According to BEEF-vdW, SnTe (tin telluride) in Pnma (uniaxial [010] strain of +1%) has an atomic volume of 36 Å³/atom. In experiments on unstrained SnTe (Fm-3m), the volume is 31.11 Å³/atom (diffraction). According to DFT (r2SCAN), intermetallic Nb$_2$CrMn in Fm$\bar{3}$m has an incompressibility of 223 GPa.